r2SCAN meta-GGA gives AlB2-type magnesium diboride (P6/mmm) (-1.6% biaxial strain in the (11-20) plane) an electronic density of states near the Fermi level (within about 0.2 eV) of 0.217 states/eV per atom, a mean Fermi speed of 8.803 10⁵ m/s, a Drude plasma energy ħω_p averaged over directions of 7.269 eV, an orientation-averaged ρλ product of 8.951 10⁻¹⁶ Ω m², a strain energy of 6.157 meV/atom and an average of the two in-plane principal stresses (tension taken as positive) of -6.764 GPa. Measurements on unstrained MgB2 (P6/mmm) find a plasma energy of 6.3 eV (in the basal plane, 295 K, ellipsometry and reflectivity).
DFT (PBEsol) predicts that InAlO3 (R3m) (-2.4% biaxial strain in the (0001) plane) has a K0 of 222 GPa.
DFT (PBEsol) predicts that TiNi2Al (Fm-3m) has an electronic density of states near the Fermi level (within about 0.2 eV) of 0.855 states/eV per atom and a mean Fermi speed of 3.083 10⁵ m/s.
DFT (PBEsol) gives AgCuAl (P3m1) a K0 of 121 GPa.